DFT results

Formula; Symmetry; System; measured; Functional; Remark; Calculated Eg^dir [eV]
ScAlO3 (scandium aluminate); R-3c; -; -; LDA; -; 4.035
ordered Sn0.2Si0.8C; P3m1; uniaxially strained by -2% along [0001]; -; HSE06@PBE; -; 3.644
MgCdHgSe3; P3m1; -1.6% biaxial strain parallel to (11-20); -; LDA; doubtful: the gap is so narrow that the bands may be crossed or inverted; 0.076
CaZn3Te4; Amm2; -; -; mBJ; -; 2.218
ordered Cd0.5Zn0.5S; P3m1; -; -; PBE; -; 1.274
orthorhombic germanium monosulfide; -; uniaxially strained by +1% along [001]; unstrained GeS (Pnma): smallest direct gap 1.6 eV (single crystal, room-temperature absorption); HSE06@PBE; -; 1.786
ordered Ga0.25Al0.75N; P-4m2; pressure: 10 GPa; Ga0.25Al0.75N (alloy, P63mc): band gap 5.2 eV (film, doped, 295 K, photoluminescence); r2SCAN; -; 3.968
ordered W0.5Mo0.5Se2; P-6m2; -1% biaxial strain parallel to (0001); unstrained W0.5Mo0.5Se2 (alloy, P63/mmc): smallest direct gap 1.6 eV (80 K, reflectance); GW (G0W0 from PBE); -; 1.895
BiSbTe3; -; sheet; -; r²SCAN+rVV10; -; 1.123
ordered InTe0.5Se0.5; -; isolated sheet; -; LDA; -; 1.013
SrZrO3 (SZO); Pm-3m; cell parameters taken from SrTiO3; -; PW91; -; 3.497
Bi2Te3 (bismuth(III) telluride); R-3m; -1% biaxial strain parallel to (0001); unstrained Bi2Te3 (R-3m): smallest direct gap 0.18 eV; RPBE+D3; -; 0.421
ScNbO4 (scandium niobate); P-4m2; -; ScNbO4 (monoclinic wolframite-type, P2/c): band gap 4.8 eV (powder, UV-vis diffuse reflectance); GW (G0W0 from PBE); -; 3.315
CaSe (calcium selenide); Fm-3m; cell parameters taken from CaS; unstrained CaSe (NaCl type, Fm-3m): smallest direct gap 4.9 eV (single crystal, 2 K, direct gap at X point); r2SCAN; -; 3.273
trigonal GST-147; -; -1% biaxial strain parallel to (0001); -; PBE0@PBE; doubtful: the step to a band edge, which was taken from another method's bands, may not hold here; 0.786
S (sulphur); P3_121; -; -; PBE; -; 2.615
AlPb2VO6; Amm2; -; -; PBEsol; -; 0.999
C40 tungsten disilicide; -; -1% biaxial strain parallel to (11-20); -; HSE06; -; 1.128
RbZn2BO3H2; R32; -; -; PBEsol+D3; -; 4.215
ZnSO4 (zinc sulphate); F-43m; -; -; PBE; -; 4.497
InSe; R3m; -0.75% biaxial strain in the (0001) plane; unstrained InSe (rhombohedral, R3m): smallest direct gap 1.35 eV; B3LYP; -; 1.405
AgMg2GaS4; Pmn2_1; -; -; HSE06@PBE; -; 3.419
wurtzite cadmium telluride; -; -; CdTe (P63mc): band gap 1.47 eV (film, UV-Vis absorption); GW (G0W0 from PBE); -; 1.512
Mg3S2Se; P-3m1; +2% biaxial strain in the (11-20) plane; -; GW (G0W0 from PBE); -; 3.871